Simulation summary

When B20 MnSi (+2.25% isotropic strain within the (001) plane) is calculated with PBEsol (remark: without LO-TO splitting), the highest zone-center phonon frequency is 462 cm⁻¹. In the lab, unstrained MnSi (P213) shows a highest zone-centre phonon of 452 cm⁻¹ (single crystal, 17 K, Raman scattering).

When Al₂NP in P4̄m2, #115 is calculated with r2SCAN (remark: doubtful: the average over energy may be far from the value at the Fermi level itself, and can even change the other way), the density of states within about 0.2 eV of the Fermi level is 0.088 states/eV per atom.

When ZnCaBaTe₃ in Cmcm, #63 is calculated with mBJ, the calculated smallest direct gap is 2.186 eV.

We ran revTPSS on AgLa₅S₈ in F4̄3m, #216 and found that its calculated band gap is 2.20 eV.

We ran TM on VNbMoP3 in R3 and found that its density of states within about 0.2 eV of the Fermi level is 0.498 states/eV per atom.

When Sn₂Rh in Fm3̄m, #225 is calculated with MS2, the formation energy is -0.51 eV per atom.

When InPd₂Mg in Fm3̄m, #225 is calculated with rVV10 (remark: without LO-TO splitting), the highest zone-center phonon frequency is 230 cm⁻¹.

We ran HSE06 on Zn₃AgY₃Si₂ in P6̄2m, #189 (remark: doubtful: it includes the strain energy of another functional's geometry) and found that its formation energy is -0.65 eV per atom.

When CaMg₃ in Fm3̄m, #225 is calculated with HSEsol (remark: doubtful: the k-mesh, or the interpolation on it, may be too coarse), the density of states within about 0.2 eV of the Fermi level is 0.466 states/eV per atom and the mean Fermi velocity is 7.756 10⁵ m/s.

We ran PBEsol+DMFT on Co₃ScB₂ in P6/mmm, #191 and found that its largest lasting moment of a d shell in the paramagnet is 0.112 μB, its largest instantaneous moment of a d shell is 1.409 μB and its mass enhancement of the quasiparticles is 1.302.

When VSc₃O₄Br₄ in Fmm2, #42 (at a pressure of 3 GPa) is calculated with DD-RSH-CAM, the net magnetic moment is 0.17 μB per atom.

When Al₂Co₃W in P4/mmm, #123 is calculated with HSE06 (remark: without LO-TO splitting), the highest zone-center phonon frequency is 432 cm⁻¹.

We ran r2SCAN on SrSc2SnO6 in R3 (at 4 GPa) (remark: without LO-TO splitting) and found that its highest zone-center phonon frequency is 704 cm⁻¹.

When MoO₃ in P6₃22, #182 is calculated with HSE06, the calculated smallest direct gap is 1.672 eV. When MoO3 (orthorhombic alpha-MoO3, Pnma) is measured, the smallest direct gap is 3.2 eV (nanostructure, diffuse reflectance spectroscopy).

When PtHfS₂Se₂ in Cm, #8 is calculated with rev-vdW-DF2 (remark: doubtful: the cells may differ in a second way, such as a distortion that only some of them made, so their differences needn't come from the stated change), the lowest optical phonon at the zone centre (negative if imaginary) is 63.01 cm⁻¹, the mean lattice thermal conductivity at 300 K is 7.547 W/(m K) and the mean lattice thermal conductivity at 300 K with a single isotope of each element is 7.659 W/(m K).

We ran RPA@r²SCAN on Pd₂SrSiP in I4mm, #107 and found that its formation energy is -0.81 eV per atom.